Simulation summary

Task: estimate the r²SCAN+rVV10 result for KAgBr2 (P3m1).
Answer: cell volume per atom 32.3 Å3/atom

Q: What does r²SCAN+rVV10 give for AlGe6VO16 (Pmmm)?
A: The cell volume per atom is 9.2 Å3/atom.

Task: estimate the DFT (PBE) result for CaScGa (I4/mmm).
Answer: cell volume per atom 26.4 Å3/atom

Q: What does DFT (PBE) give for potarite (PdHg)?
A: The cell volume per atom is 18.0 Å3/atom.
Experiment gives it a volume of 16.95 Å³/atom (diffraction).

Task: estimate the r2SCAN meta-GGA result for Rb2PdF6 (Fm-3m).
Answer: cell volume per atom 17.3 Å3/atom
Measurements on it find a volume of 17.48 Å³/atom (diffraction).

Task: estimate the r2SCAN meta-GGA result for Ti4GaSi7 (I-4m2).
Answer: cell volume per atom 14.4 Å3/atom

Task: estimate the r2SCAN meta-GGA result for Ba(BrO3)Br (Pnma).
Answer: cell volume per atom 20.6 Å3/atom

Q: What does r2SCAN meta-GGA give for Ti5Mn10Al27Pb5 (P4mm)?
A: The cell volume per atom is 16.6 Å3/atom.

Task: estimate the r2SCAN meta-GGA result for AcAl11GeO17N2 (Cmc21).
Answer: cell volume per atom 9.4 Å3/atom

Task: estimate the r2SCAN meta-GGA result for Bi2ScO4Cl (P4/mmm).
Answer: cell volume per atom 15.8 Å3/atom

Q: What does r²SCAN+rVV10 give for BiCdO2Br (P21/m)?
A: The cell volume per atom is 19.7 Å3/atom.

Q: What does r²SCAN+rVV10 give for NaMgScBr6 (C2)?
A: The cell volume per atom is 29.1 Å3/atom.

Q: What does DFT (PBE) give for RbRh2BiSb (I4mm)?
A: The cell volume per atom is 27.8 Å3/atom.

Task: estimate the r2SCAN meta-GGA result for calcite CaCO3 (R-3c).
Answer: cell volume per atom 12.3 Å3/atom
Experiment gives it a volume of 12.23 Å³/atom (298 K, diffraction).

Task: estimate the r2SCAN meta-GGA result for PuCoSb2 (P4/nmm).
Answer: cell volume per atom 22.9 Å3/atom

Task: estimate the r2SCAN meta-GGA result for orthorhombic Ca2Ge.
Answer: cell volume per atom 27.8 Å3/atom
Experiment gives Ca2Ge (P63mc) a volume of 31.39 Å³/atom (diffraction).

Q: What does r²SCAN+rVV10 give for CdAu2I4 (I41/a)?
A: The cell volume per atom is 36.9 Å3/atom.

Q: What does r2SCAN meta-GGA give for NaNb3O3 (Pm-3m)?
A: The cell volume per atom is 11.7 Å3/atom.

Q: What does r2SCAN meta-GGA give for ScHfNi2Pb2 (P-4m2)?
A: The cell volume per atom is 19.8 Å3/atom.

Task: estimate the r²SCAN+rVV10 result for CdGeO3 ilmenite (R-3).
Answer: cell volume per atom 11.2 Å3/atom
As measured, CdGeO3 (C2/c) has a volume of 12.98 Å³/atom (diffraction).

Task: estimate the r2SCAN meta-GGA result for Mo4ZnB4 (P-4m2).
Answer: cell volume per atom 10.7 Å3/atom

Q: What does r2SCAN meta-GGA give for Pb4ZnF10 (I4/mmm)?
A: The cell volume per atom is 15.1 Å3/atom.

Q: What does r²SCAN+rVV10 give for Li3AgRe4O8F16 (Pmm2)?
A: The cell volume per atom is 12.9 Å3/atom.

Task: estimate the r²SCAN+U result for LiMoO2 (C2/m).
Answer: cell volume per atom 10.2 Å3/atom

Q: What does r2SCAN meta-GGA give for hexagonal ReB2 (P63/mmc)?
A: The cell volume per atom is 9.1 Å3/atom.
As measured, it has a volume of 9.08 Å³/atom (diffraction).

Task: estimate the r²SCAN+rVV10 result for Li2TiF6 (I4/mmm).
Answer: cell volume per atom 13.3 Å3/atom
In the lab, Li2TiF6 (P42/mnm) shows a volume of 10.64 Å³/atom (diffraction).

Q: What does r2SCAN meta-GGA give for BaNiC (Pnma)?
A: The cell volume per atom is 22.0 Å3/atom.

Q: What does r2SCAN meta-GGA give for NiCuZn (P4mm)?
A: The cell volume per atom is 11.6 Å3/atom.

Task: estimate the r2SCAN meta-GGA result for EuFe2P2 (I4/mmm).
Answer: cell volume per atom 16.6 Å3/atom

Q: What does r2SCAN meta-GGA give for CaCoSi (P4/nmm)?
A: The cell volume per atom is 18.2 Å3/atom.

Q: What does r²SCAN+rVV10 give for LaGeI (P-3m1)?
A: The cell volume per atom is 32.4 Å3/atom.

Task: estimate the r²SCAN+rVV10 result for PuZrSb (I4/mmm).
Answer: cell volume per atom 26.1 Å3/atom